Computed values

In the lab, TlS (I4/mcm) shows a band gap of 0.9 eV. tetragonal TlS (space group I4/mcm, tetragonal) was studied in DFT-PBEsol, where its calculated band gap equals 0.24 eV. Measurements on Bi2Pb3S6 (Cmcm) find a volume of 25.89 Å³/atom (diffraction). Within r²SCANh, lillianite (Bi2Pb3S6) (remark: it relaxed far from the starting structure) is found to have a volume of 26.2 Å³ per atom. Within r²SCAN+rVV10, K4GeP4S12 (space group C2/c, monoclinic) is found to have a cohesive energy of 3.60 eV per atom. NbCuCs2Se4 (space group Fddd, orthorhombic) (lattice parameters and atomic positions from r2SCAN+rVV10) was studied in CAM-B3LYP, where its calculated band gap equals 5.25 eV. Cd4As2Br3 (space group Pa-3) was studied in AM05, where its calculated least direct gap equals 1.11 eV. In the lab, CrCuO2 (R-3m) shows a C33 of 470 GPa (experimental value quoted from Aktas et al.). CrCuO2 (space group R-3m, rhombohedral) was studied in HSEsol, where its elastic constant C33 equals 523 GPa, its elastic constant C44 equals 29.0 GPa and its elastic constant C66 equals 86.8 GPa. In experiments on AlTi2N (P63/mmc), the bulk modulus is 169 GPa (powder, synchrotron X-ray diffraction in a diamond anvil cell to about 50 GPa). AlTi2N MAX phase was studied in LAK, where its bulk modulus equals 168 GPa. Within BLYP, T′-phase CuNd2O4 (remark: 4f moments left out) is found to have a net magnetic moment of 0.00 μB per atom. In the lab, EuS (Fm-3m) shows an optical gap of 1.65 eV. rock-salt EuS (lattice parameters and atomic positions from r2SCAN+rVV10) was studied in mTASK, where its calculated band gap equals 0.00 eV. Measurements on YNi2B2C (I4/mmm) find a bulk modulus of 201.6 GPa (single crystal, 77 K, from ultrasonic single-crystal elastic constants). Within rev-vdW-DF2, YNi2B2C (space group I4/mmm) is found to have a bulk modulus of 190 GPa. Within DFT (LDA), CuSO4 (space group Pnma) (remark: in its own antiferromagnetic order) is found to have a net magnetic moment of 0.00 μB per atom. In the lab, WOCl4 (I4) shows a volume of 23.94 Å³/atom (diffraction). WOCl4 (space group I4, tetragonal) was studied in BEEF-vdW, where its volume equals 27.2 Å³ per atom. CaB3O3(OH)5·4H2O (space group P2_1/c, monoclinic) was studied in revPBE+D3, where its isotropic shear modulus equals 17.3 GPa, its isotropic Young's modulus equals 43.6 GPa, its isotropic Poisson's ratio equals 0.258, its elastic constant C11 equals 59.8 GPa, its elastic constant C12 equals 16.9 GPa and its elastic constant C13 equals 17.7 GPa. In the lab, GaNi (Pm-3m) shows a formation enthalpy of -91 kJ/mol (B2). B2 GaNi was studied in HSE06+D3, where its formation energy equals -0.55 eV per atom. Measurements on Ag2RbSbS4 (P3221) find a volume of 26.49 Å³/atom (diffraction). Within vdW-DF-cx, Ag2RbSbS4 (space group P3_221, trigonal) is found to have a volume of 26.1 Å³ per atom. Measurements on AgSbO3 (Fd-3m) find a band gap of 2.3 eV (powder, spectroscopic ellipsometry). Within DFT-HSE06, defect pyrochlore AgSbO3 is found to have a calculated least direct gap of 2.15 eV. In the lab, AlHfPd2 (Fm-3m) shows a Debye temperature of 177 K (cubic Heusler, calorimetric, heat capacity). Within HSE06+D3, L21 AlHfPd2 is found to have a Debye temperature of 203 K. Experiment gives GeO2 (P3121) a volume of 13.54 Å³/atom (298 K, diffraction). α-quartz GeO2 (space group P3_121, trigonal) was studied in DFT-PBE, where its volume equals 14.4 Å³ per atom. In the lab, FeSe2 (Pnnm) shows a = 4.8 Å (oP6, on the paper's own axes). Within r²SCANh, marcasite-type FeSe2 (space group Pnnm) is found to have a lattice constant a of 4.766 Å, a lattice constant b of 5.766 Å and a lattice constant c of 3.594 Å. In the lab, ZnTmCsTe3 (Cmcm) shows a = 4.347, b = 16.712, c = 11.516 Å (153 K, diffraction, on the paper's own axes). Within vdW-DF-cx, ZnTmCsTe3 (space group Cmcm, orthorhombic) is found to have a lattice constant a of 4.328 Å, a lattice constant b of 16.645 Å and a lattice constant c of 11.436 Å. Experimentally, InNd4SbS9 (P43212) has a = 10.072, c = 27.829 Å (293 K, diffraction). InNd4SbS9 (space group P4_32_12, tetragonal) was studied in HSE06+D3, where its lattice constant a equals 9.988 Å and its lattice constant c equals 27.586 Å. D03 Mn3Si was studied in B3LYP, where its net magnetic moment equals 0.87 μB per atom. When HgSe (F-43m) is measured, the C44 is 23 GPa (single crystal). Within revPBE+D3, zinc-blende HgSe (space group F-43m) is found to have an elastic constant C33 of 55.8 GPa, an elastic constant C44 of 17.7 GPa and an elastic constant C66 of 17.7 GPa. In the lab, BeAlSiO5H (P21/c) shows c = 4.633 Å (euclase, monoclinic, single crystal, 300 K, P21/a setting, single-crystal XRD, on the paper's own axes). BeAlSiO5H (space group P2_1/c, monoclinic) was studied in revTPSS, where its lattice constant a equals 4.655 Å, its lattice constant b equals 14.395 Å, its lattice constant c equals 4.801 Å and its cell angle β equals 100.24 degrees.